Sb4S2TeSeCl4 (space group Cm) by HSE06+D3 -> volume 30 Å³ per atom
Sb$_2$SO$_6$ (space group Ccce) by SevenNet-l3i5 (machine-learned potential) -> volume 13 Å³ per atom
zircon-type YbVO$_4$ by r2SCAN -> volume 13 Å³ per atom; vs measured: volume = 12.87 Å³/atom (diffraction)
CaWO$_4$ (space group I4$_1$/a) by PET-MAD-S 1.6 (machine-learned potential) -> volume 13 Å³ per atom; vs measured: volume = 13.03 Å³/atom (diffraction)